DFT results

Crystal	Space group	System	Theory	Remark	Result	observed
AuInSb₂	Pmm2	-	r²SCAN	doubtful: the cells may differ in a second way, such as a distortion that only some of them made, so their differences needn't come from the stated change	ΔHf 0.02 eV atom⁻¹	-
Ga₂In₃N₄As	R3m	-	HSE06	-	near-Fermi-level density of states (DOS, window half-width ≈ 0.2 eV) 0.053 states/eV per atom	-
BiSbSe₂Te	P2₁/m	-	sX-LDA	-	calculated minimum vertical band gap 0.676 eV; hole effective mass (harmonic mean over directions) 0.265 m_0	BiSbSe2Te (tetradymite solid solution, R-3m): band gap = 0.3 eV (77 K, scanning tunneling spectroscopy)
SnSr₄GeO₈	C2/m	-	GGA-PBEsol	-	V/N 13.7 Å^3/atom	-
α-BaZrP2O8	C2/m	-	RS-DDH	-	calculated E_gap 7.81 eV	-
NiYLiSi	F4̄3m	-	HSE06	-	lowest zone-centre optic mode frequency (negative when imaginary) 167.5 cm⁻¹	-
In2Ga2AsP3	R3m	at 2 GPa	r²SCAN	-	V/N 23.2 Å^3/atom	-
ZnNiY₂	Amm2	-	PBEsol+DMFT	-	largest screened d-shell local moment in the paramagnetic phase 0.044 Bohr magnetons; max. instantaneous d moment 1.004 Bohr magnetons; m*/m_band 1.044	-
Zn₂HgCdSe₃Te	P1	-	r²SCAN	-	conduction-band effective mass 0.08 m_0	-
GaCuLa	Imm2	at the lattice parameters of LaPdGa	HSE06	-	near-Fermi-level density of states (DOS, window half-width ≈ 0.4 eV) 0.441 states/eV per atom	-
HfAuAgLi₂S₄	I222	-	PET-OMAD-S+D3(BJ) (machine-learned potential)	-	ΔHf -0.96 eV atom⁻¹	-
Sc3N2	C2/m	-	r²SCAN	-	near-Fermi-level density of states (DOS, window half-width ≈ 0.4 eV) 0.365 states/eV per atom	-